First-principles data

At the LDA level, orthorhombic Mg<sub>2</sub>CdZnO<sub>4</sub> [Amm2, no. 38] shows a volume per atom of 12.5 Å³/atom.

According to PBEsol, CdSiBi2 [I-42d] has a volume per atom of 33.0 Å³/atom.

According to LDA, wurtzite ZnTe [P63mc] has a volume per atom of 26.7 Å³/atom. Measurements on it find a volume of 27.59 Å³/atom (diffraction).

According to PBEsol, monoclinic InGaAlN<sub>3</sub> [Cm, no. 8] has a volume per atom of 12.2 Å³/atom.

At the HSE06+D3(BJ) level, Y2GeCl2 [C2/m] shows a volume per atom of 25.3 Å³/atom.

According to PET-OMat-S (machine-learned potential), orthorhombic IrInS [Pmn2<sub>1</sub>, no. 31] has a volume per atom of 19.0 Å³/atom.

At the optB86b-vdW level, tetragonal Mg<sub>3</sub>Ti<sub>4</sub>Al [P4/mmm, no. 123] shows a volume per atom of 17.8 Å³/atom.

According to r²SCAN0, trigonal Mg<sub>2</sub>Zn<sub>2</sub>S<sub>3</sub>Te [P3m1, no. 156] (at 6 gigapascals) has a volume per atom of 21.4 Å³/atom.

According to BEEF-vdW, cubic Ga<sub>3</sub>BN<sub>4</sub> [P-43m, no. 215] has a volume per atom of 10.1 Å³/atom.

At the HSE06 level, tetragonal V<sub>3</sub>Ta<sub>2</sub>MoC<sub>6</sub> [P4mm, no. 99] shows a volume per atom of 9.9 Å³/atom.

According to r2SCAN, Sr4IrAu [P4/mmm] has a volume per atom of 33.8 Å³/atom.

At the rev-vdW-DF2 level, rhombohedral Li<sub>2</sub>CdSnBr<sub>6</sub> [R3, no. 146] ((10-10)-plane biaxial strain: +0.75%) shows a volume per atom of 28.0 Å³/atom.